Simulation summary

Formula	Space group	Functional	Result	experiment
Cs3NaTe	Pm-3m	PET-MAD-S 1.6 (machine-learned potential)	shear modulus (Hill average) 7.88 GPa; Young's modulus (Hill average) 17.73 GPa; elastic constant C11 17.77 GPa; elastic constant C12 2.94 GPa; elastic constant C44 8.21 GPa; Poisson's ratio (Hill average) 0.125	-
chalcopyrite CuInSe2	I-42d	PBEsol	shear modulus (Hill average) 22.49 GPa; Young's modulus (Hill average) 60.29 GPa; elastic constant C11 80.49 GPa; elastic constant C12 53.98 GPa; elastic constant C13 54.11 GPa; elastic constant C33 81.28 GPa	shear modulus 21.81 GPa (polycrystal, 295 K, from pulse-echo speeds of sound), Young's modulus 68.8 GPa (chalcopyrite, ultrasound)
hexagonal Hg2SSe	P6_3mc	PET-OMAD-S (machine-learned potential)	shear modulus (Hill average) 13.99 GPa; Young's modulus (Hill average) 38.58 GPa; elastic constant C11 72.67 GPa; elastic constant C12 47.54 GPa; elastic constant C13 38.55 GPa; elastic constant C33 84.16 GPa	-
orthorhombic Cu2SiSe2Te	Imm2	PBEsol	shear modulus (Hill average) 29.94 GPa; Young's modulus (Hill average) 78.71 GPa; Poisson's ratio (Hill average) 0.314; longitudinal speed of sound in a polycrystal 4.455 km/s; transverse speed of sound in a polycrystal 2.319 km/s; elastic Debye temperature 276.1 K	-
triclinic ZnPSeS2	P-1	rVV10	shear modulus (Hill average) 14.89 GPa; Young's modulus (Hill average) 38.89 GPa; highest zone-centre vibration of the computed cell 522.0 cm⁻¹; energy of mixing from ZnPS3 and ZnPSe3 in the R-3 structure 3.059 meV/atom; Poisson's ratio (Hill average) 0.306	-
hexagonal HfCuNiAl	P6_3mc	MACE-MPA-0 (machine-learned potential)	shear modulus (Hill average) 69.77 GPa; Young's modulus (Hill average) 180.1 GPa; elastic constant C11 236.3 GPa; elastic constant C12 98.09 GPa; elastic constant C13 89.94 GPa; elastic constant C33 261.5 GPa	-
cubic ScAlRu2	Fm-3m	PET-OMAD-S (machine-learned potential)	shear modulus (Hill average) 67.58 GPa; Young's modulus (Hill average) 178.7 GPa; highest zone-centre vibration of the computed cell 304.4 cm⁻¹; energy of mixing from ScRu and AlRu in the Pm-3m structure 21.94 meV/atom; Poisson's ratio (Hill average) 0.322; longitudinal speed of sound in a polycrystal 5.727 km/s	-
trigonal Pb3GeSn2	P3m1	PET-OMat-S (machine-learned potential)	shear modulus (Hill average) 11.90 GPa; Young's modulus (Hill average) 31.69 GPa; elastic constant C11 50.33 GPa; elastic constant C12 24.59 GPa; elastic constant C13 19.67 GPa; elastic constant C33 54.33 GPa	-